| Compound | Symmetry | experimental value | Theory | Remark | Result |
|---|---|---|---|---|---|
| Al2Ga2GeO8 | C2/m | - | HSE06 | - | calculated direct band gap 5.03 eV |
| NbSiO4 | Pmmn | - | HSE06 | - | calculated direct band gap 2.48 eV; D_calc 4.43 g/cm^3; formation energy with respect to competing phases 101 meV per atom |
| F6NiTi | R-3 | - | HSE06 | - | calculated direct band gap 5.06 eV |
| matlockite (lead fluorochloride) | P4/nmm | band gap 5.2 eV (single crystal, reflection spectroscopy) | HSE06 | - | calculated direct band gap 4.57 eV |
| AlGa3Se4 | P6_3mc | - | HSE06 | - | calculated direct band gap 2.09 eV |
| Sn2Te3 | Pnma | - | HSE06 | - | calculated direct band gap 0.39 eV; D_calc 6.12 g/cm^3; formation energy with respect to competing phases 47 meV per atom |
| GeRbS3Tl | C2/m | - | HSE06 | - | calculated direct band gap 2.96 eV |
| CaO3Zn2 | Cmc2_1 | - | HSE06 | - | calculated direct band gap 3.46 eV |
| InScTe3 | R3m | - | HSE06 | - | calculated direct band gap 1.30 eV; D_calc 5.28 g/cm^3; formation energy with respect to competing phases 12 meV per atom |
| O6Sn2Th | C2/m | - | HSE06 | - | calculated direct band gap 4.60 eV |
| gallium tantalate (GaTaO4) | Pnc2 | - | r2SCAN | - | calculated direct band gap 4.19 eV |
| strontium magnesium tungstate (Sr2MgWO6) | I4/m | optical gap 3.6 eV (onset of absorption, approximate), optical gap 3.6 eV (at room temperature, from the onset of optical absorption) | HSE06 | - | calculated direct band gap 4.50 eV; calculated E_gap with SO coupling 4.47 eV |
| phospham (PN2H) | P2_12_12_1 | - | HSE06 | - | calculated direct band gap 6.20 eV |
| Li2S3Si | Cmc2_1 | - | HSE06 | - | calculated direct band gap 4.35 eV |
| Sr3TaAs3O | Pnma | - | HSE06 | - | calculated direct band gap 1.89 eV |
| Cu2Se3Si | Cc | density 5.15 g/cm³ (β, monoclinic) | r2SCANh | - | calculated direct band gap 1.38 eV; calculated E_gap with SO coupling 1.36 eV; D_calc 5.25 g/cm^3; formation energy with respect to competing phases -1 meV per atom |
| Dy3GaO6 | Cmc21 | - | HSE06 | 4f levels left out | calculated direct band gap 5.47 eV |
| Cu2HgGeSeS3 | Cm | - | HSE06 | - | calculated direct band gap 0.97 eV; calculated E_gap with SO coupling 0.96 eV |
| SiTe | Cmc21 | - | HSE06 | - | calculated direct band gap 1.12 eV |
| AlNaSe2 | I4/mcm | - | HSE06 | - | calculated direct band gap 3.50 eV |
| Ag2CdS3SeSi | Pmn2_1 | - | HSE06+D3 | - | calculated direct band gap 1.99 eV; D_calc 4.99 g/cm^3; formation energy with respect to competing phases 17 meV per atom |
| Ag2HgS3SeSn | Cm | - | HSE06 | - | calculated direct band gap 0.81 eV |
| In2GeSe | I-42d | - | HSEsol | - | calculated direct band gap 0.46 eV; D_calc 5.52 g/cm^3; formation energy with respect to competing phases 28 meV per atom |
| Mg3BN3 | P63/mmc | density 2.39 g/cm³ (hexagonal, Mg3BN3(I), low-pressure phase) | HSE06 | - | calculated direct band gap 2.59 eV; D_calc 2.41 g/cm^3; formation energy with respect to competing phases 38 meV per atom |
| CGa2S | I-42d | - | r2SCAN | - | calculated direct band gap 2.05 eV |
| Li5N4Re | Pmmn | - | HSE06 | - | calculated direct band gap 4.09 eV |
| GeSiSe3 | P21/c | - | HSE06 | - | calculated direct band gap 1.95 eV |
| scheelite-type lithium yttrium molybdate | I-4 | LiYMo2O8 (scheelite, I41/a): density 4.67 g/cm³ (single crystal) | HSE06 | - | calculated direct band gap 4.78 eV; calculated E_gap with SO coupling 4.78 eV; D_calc 4.71 g/cm^3; formation energy with respect to competing phases 62 meV per atom |
| disodium tungstate (Na2WO4) | Fd-3m | - | r2SCAN+U | - | calculated direct band gap 5.74 eV |
| Os2Ge3 | Pbcn | - | HSE06 | - | calculated direct band gap 1.28 eV |
| InS3Sc | I4_1/amd | - | HSE06 | - | calculated direct band gap 2.45 eV; calculated E_gap with SO coupling 2.42 eV; D_calc 3.63 g/cm^3; formation energy with respect to competing phases 23 meV per atom |
| AsInSe | Pnma | - | HSE06 | - | calculated direct band gap 1.19 eV; calculated E_gap with SO coupling 1.16 eV |